Calculated properties

Task: estimate the r2SCAN+rVV10 result for BaGa$_{2}$Cl$_{8}$ (barium gallium chloride) (space group #13).
Answer: nearest-neighbour Ga–Cl distance 2.18 Å and nearest-neighbour Ba–Cl distance 3.14 Å

Q: What does r2SCAN meta-GGA give for CaZrAs$_{2}$ (calcium zirconium arsenide) (space group #160)?
A: The mean imaginary dielectric constant ε₂ due to interband transitions at wavelengths of 800 to 2500 nm is 15.

Q: What does r2SCAN meta-GGA give for the Mg-Cu-Ga compound Mg$_{4}$Cu$_{2}$Ga$_{5}$ (space group #10)?
A: The DOS(E$_{F}$) is 0.29 per eV per atom.

Q: What does r2SCAN meta-GGA give for CaTi$_{3}$O$_{7}$ (calcium titanium oxide) (space group #62)?
A: The principal EFG component V$_{zz}$ at the Ca site is -3.38 ×10²¹ V/m², the quadrupole asymmetry parameter for calcium is 0.44, the Ca NQCC (absolute value) is 3.34 MHz and the position of the highest-frequency peak in the calcium NQR spectrum is 0.701 MHz.

Measurements on SrNb2O6 (P21/c) find a band gap of 4.18 eV (powder, UV-vis diffuse reflectance absorption edge).
Task: estimate the GW (G0W0 from r2SCAN) result for monoclinic strontium metaniobate.
Answer: computed E$_{g}$ (direct) 4.87 eV, renormalisation factor Z at the valence-band maximum 0.74, quasiparticle weight at the conduction band minimum 0.79, computed electronic band gap E$_{g}$ with SOC included 4.86 eV and computed direct gap E$_{g}$,dir with spin-orbit coupling included 4.86 eV

Q: What does r2SCAN meta-GGA give for La2Ag2Zn3 (space group C2/m)?
A: The computed E$_{gap}$ is 0.0 eV.

Q: What does r2SCAN meta-GGA give for Sc$_{5}$Ge$_{2}$Te$_{2}$ (space group #64)?
A: The average Sc Bader charge is 1.44 e, the average Ge Bader charge is -2.05 e and the average Te Bader charge is -1.55 e.

Q: What does r2SCAN meta-GGA give for SrMg2Zn6 (space group Immm)?
A: The formation energy is -0.1 eV/atom.

Task: estimate the r2SCAN shifted to the HSE06 gap result for BaAgMgF6 (space group C2/m).
Answer: refractive index n (λ → ∞) 1.58, high-frequency relative permittivity 2.51, n(589 nm) 1.63, zero-frequency electronic birefringence Δn(0) 0.131, birefringence at 589 nm 0.189 and constringence 13

Q: What does HSE06 hybrid DFT give for NaYVO4F (space group C2/m)?
A: The computed E$_{gap}$ is 5.2 eV.

Task: estimate the r2SCAN+rVV10 result for Ba$_{3}$AlAs$_{3}$ (barium aluminum arsenide) (space group #62).
Answer: average Bader volume of Ba 29.2 Å³, average Bader volume of Al 10.0 Å³ and average Bader volume of As 41.9 Å³

Q: What does r2SCAN meta-GGA give for the Ir-Pt compound IrPt$_{2}$ (space group #164)?
A: The reflectance at a wavelength of 450 nm is 74 %, the reflectance at a wavelength of 550 nm is 76 %, the reflectance at a wavelength of 633 nm is 79 % and the reflectance at a wavelength of 650 nm is 80 %.

Task: estimate the r2SCAN meta-GGA result for tetragonal Ru4DyB4 (space group I41/acd).
Answer: B NQCC (absolute value) 0.415 MHz and position of the highest-frequency peak in the boron NQR spectrum 0.229 MHz

Task: estimate the r2SCAN meta-GGA result for the Ta-Al compound Ta$_{2}$Al$_{3}$ (space group #12).
Answer: unscreened plasma energy of the conduction electrons 4.09 eV, minimum principal-axis bare plasma energy ħω_p,min 3.11 eV, first (lowest) plasmon energy 19.14 eV, fraction of incident sunlight absorbed by an opaque specimen 46 %, luminous transmittance of a 10 nm thick film 22 % and spectral width of the indefinite-permittivity range 0.00 eV

Task: estimate the r2SCAN+rVV10 result for the Ca-Bi compound Ca$_{2}$Bi (space group #129).
Answer: DOS(E$_{F}$) 0.11 per eV per atom

Task: estimate the r2SCAN meta-GGA result for La$_{2}$TaS$_{6}$ (lanthanum tantalum sulfide) (space group #14).
Answer: cell volume per atom 23 A^3/atom

Q: What does r2SCAN+rVV10 give for Ba3Sn2Bi2 (space group C2/m)?
A: The average Ba Bader charge is 1.22 e, the average Sn Bader charge is -0.77 e and the average Bi Bader charge is -1.07 e.

Q: What does r2SCAN meta-GGA give for CaIr3Si7 (space group R-3c)?
A: The interband part of Im ε(ω) at a photon energy of 0.5 eV is 21, the interband part of Im ε(ω) at a photon energy of 0.75 eV is 14, the interband part of Im ε(ω) at a photon energy of 1 eV is 11, the interband part of Im ε(ω) at a photon energy of 1.25 eV is 11, the interband part of Im ε(ω) at a photon energy of 1.5 eV is 8.9 and the interband part of Im ε(ω) at a photon energy of 2 eV is 13.

Q: What does r2SCAN+rVV10 shifted to the HSE06 gap give for Y2NBr3 (space group C2/m)?
A: The n (λ = 589 nm, E at 22° to a) is 2.10, the index of refraction along b at a wavelength of 589 nm is 2.13 and the refractive index at 589 nm at 53° to the c axis is 2.17.

Task: estimate the HSE06 hybrid DFT result for rubidium tetrachloropalladate (Rb$_{2}$PdCl$_{4}$) (space group #123).
Answer: computed E$_{g}$ (direct) 3.24 eV and computed electronic band gap E$_{g}$ with SOC included 3.16 eV

Task: estimate the r2SCAN meta-GGA result for the Hf-Zr-Pd compound HfZrPd (space group #123).
Answer: principal EFG component V$_{zz}$ at the Hf site 9.95 ×10²¹ V/m², quadrupole asymmetry parameter for hafnium 0.00, Hf NQCC (absolute value) 811 MHz, position of the highest-frequency peak in the hafnium NQR spectrum 174 MHz, principal EFG component V$_{zz}$ at the Zr site 2.89 ×10²¹ V/m² and quadrupole asymmetry parameter for zirconium 0.00

Task: estimate the r2SCAN meta-GGA result for tetragonal Ni2NdSb2 (space group P4/nmm).
Answer: CIE 1976 lightness 77, CIELAB red-green coordinate a* -1, CIE b* 5 and C*$_{ab}$ 5

Q: What does r2SCAN+rVV10 give for InIBr (space group #5)?
A: The average Bader volume of In is 25.4 Å³, the average Bader volume of I is 49.9 Å³ and the average Bader volume of Br is 39.7 Å³.

Q: What does r2SCAN+rVV10 give for C$_{6}$H$_{18}$Cl$_{4}$P$_{2}$Re (space group #14)?
A: The electron DOS mass m$_{de}$ is 14 mₑ, the conduction band effective density of states N$_{c}$ at 300 K is 1.3e+21 cm^-3, the E(next same-spin CB) − E(lowest CB) is 0.00 eV, the absolute energy difference between the majority- and minority-spin conduction band edges is 1.99 eV, the m$_{h}$* is 25 mₑ and the m$_{dh}$* is 8.8 mₑ.